* BaKI3 (space group R3c), species: I: r2SCAN+rVV10 energy to give off solid I 3.14 eV per I atom, mass that the first step gives off as I 45.6 %
* (101) Bi2SnHg surface (space group Pmmn): r2SCAN+rVV10 (remark: perhaps lowered by a distortion) surface energy 0.48 J/m²
* FeSbO4 (space group I41md): r2SCAN, quasi-harmonic to first order mean linear thermal expansion at 300 K by r2SCAN 4.8 10⁻⁶/K, mean linear thermal expansion from 300 to 1000 K by r2SCAN 6.3 10⁻⁶/K, mean Grüneisen parameter at 300 K by r2SCAN 1.02, thermal pressure coefficient at 300 K by r2SCAN 2.84 MPa/K
* Te2O5 (space group P21): r2SCAN0 computed least direct gap 4.68 eV, computed band gap with spin-orbit coupling 4.48 eV, density 5.70 g/cm³, energy above competing phases -7 meV/atom [lab value: density = 5.69 g/cm³]
* Ti4FeMgO10 (space group Amm2): r2SCAN+U bulk modulus 181 GPa
* InNaSi2O6 clinopyroxene: the RPA on the volume (on PBEsol's orbitals) volume by the RPA 11.65 Å³ per atom [lab value: volume = 11.59 Å³/atom (diffraction)]
* LaP3O9·3H2O (space group P-6): r2SCAN+rVV10 density 3.05 g/cm³, energy above competing phases 34 meV/atom, cohesive energy 4.94 eV/atom
* (01-11) Ir2Ba4O9 surface (space group P321): DFT-r2SCAN surface energy 0.87 J/m²